Computed values

[DFT-PBEsol] Na₄Co₇O₁₆ (P2₁): volume per atom = 10.7 Å^3/atom
[DFT-PBEsol] matlockite-type BaFI (P4/nmm): volume per atom = 27.7 Å^3/atom [measured: volume = 28.74 Å³/atom (diffraction)]
[SevenNet-0 (machine-learned potential)] CoCu₂Al₃ (P4/mmm) (remark: doubtful: it relaxed to a cell whose proportions differ from the given one's by over 8%): volume per atom = 12.8 Å^3/atom
[DFT (r2SCAN)] bcc Si (Im3̄m): volume per atom = 14.1 Å^3/atom [measured: Si (Fd-3m): volume = 20.02 Å³/atom (diffraction)]
[DFT (r2SCAN)] LuCu₅ (P6/mmm): volume per atom = 14.2 Å^3/atom
[DFT-PBEsol] In₂Ga₂BAs₅ (Cm), uniaxial strain ε = +2% along [100]: volume per atom = 22.8 Å^3/atom
[r2SCAN+rVV10+SOC] La₃Ni₂S₆ (I4/mmm): volume per atom = 21.7 Å^3/atom
[MACE-MPA-0 (machine-learned potential)] MnAu₂Sn (Fm3̄m), uniaxial strain ε = +1.5% along [111]: volume per atom = 18.9 Å^3/atom